{"compound": "RuMoSi4C6", "space_group": "P3m1", "method": "PET-OMat-S (machine-learned potential)", "atomic volume [Å³ per atom]": 11.1}
{"compound": "orthorhombic tridymite (SiO2)", "space_group": "C2221", "method": "r2SCAN", "atomic volume [Å³ per atom]": 14.9, "measured": "volume 15.08 Å³/atom (diffraction)"}
{"compound": "distrontium cuprate", "space_group": "No. 71", "system": "-1% biaxial strain in the (010) plane", "method": "PET-OMAD-S (machine-learned potential)", "atomic volume [Å³ per atom]": 14.0, "measured": "unstrained Sr2CuO3 (Immm): volume 14.54 Å³/atom (diffraction)"}
{"compound": "Hf₂TiSSe₅", "space_group": "No. 8", "system": "at 3 GPa", "method": "optB88-vdW", "atomic volume [Å³ per atom]": 22.6}
{"compound": "AgInCl4", "space_group": "I-4", "system": "at 3 GPa", "method": "HSE06", "atomic volume [Å³ per atom]": 26.2}
{"compound": "MgHgZn₂S₄", "space_group": "No. 160", "method": "PBEsol", "atomic volume [Å³ per atom]": 21.5}
{"compound": "AuAlS₂", "space_group": "No. 13", "method": "r2SCAN+rVV10", "atomic volume [Å³ per atom]": 18.6}
{"compound": "Rb2SrSnS4", "space_group": "I-42m", "method": "PBEsol", "atomic volume [Å³ per atom]": 28.3}
{"compound": "titanite-type CaAlSiO₄F", "method": "mBEEF", "atomic volume [Å³ per atom]": 10.9, "measured": "volume 10.75 Å³/atom (diffraction)"}
{"compound": "Rb₂AuCl", "space_group": "No. 123", "method": "r2SCAN", "atomic volume [Å³ per atom]": 32.4}
{"compound": "Li₂AgAuTiS₄", "space_group": "No. 23", "method": "r2SCAN", "atomic volume [Å³ per atom]": 20.8}
{"compound": "Al₂PAs", "space_group": "No. 115", "system": "-1% biaxial strain in the (110) plane", "method": "PET-MAD-S 1.6+D3(BJ) (machine-learned potential)", "atomic volume [Å³ per atom]": 21.2}
{"compound": "Mg2Nb2Zr", "space_group": "I4/mmm", "method": "PET-OMAD-S (machine-learned potential)", "atomic volume [Å³ per atom]": 19.6}
{"compound": "Ra2SeF2", "space_group": "I4/mmm", "method": "PBEsol", "atomic volume [Å³ per atom]": 25.6}
{"compound": "K₂GaScO₄", "space_group": "No. 10", "method": "r2SCAN", "atomic volume [Å³ per atom]": 12.9}
{"compound": "BeZn₃Te₂S₂", "space_group": "No. 5", "method": "PBEsol", "atomic volume [Å³ per atom]": 21.7}
{"compound": "Ta3NbCN3", "space_group": "Pm", "method": "PET-OMAD-S (machine-learned potential)", "atomic volume [Å³ per atom]": 10.8}
{"compound": "LiIrBi2O6", "space_group": "R3", "method": "LDA", "atomic volume [Å³ per atom]": 12.0}
{"compound": "InGa₃P₃As", "space_group": "No. 156", "method": "PET-OMat-S (machine-learned potential)", "atomic volume [Å³ per atom]": 23.0}
{"compound": "Mg2NF", "space_group": "R-3m", "method": "BLYP", "atomic volume [Å³ per atom]": 11.8, "measured": "Mg2NF (I41/amd): volume 11.00 Å³/atom (diffraction)"}
{"compound": "La₂Zn₂Al₄SiGe", "space_group": "No. 38", "method": "HISS", "atomic volume [Å³ per atom]": 19.6}
{"compound": "YGa₂AlN₄", "space_group": "No. 25", "method": "PET-OMAD-S (machine-learned potential)", "atomic volume [Å³ per atom]": 12.5}
{"compound": "RuIr", "space_group": "No. 187", "method": "PET-OMat-S (machine-learned potential)", "atomic volume [Å³ per atom]": 14.1}
{"compound": "RhCoAl₂", "space_group": "No. 225", "method": "PET-OMAD-S (machine-learned potential)", "atomic volume [Å³ per atom]": 12.2}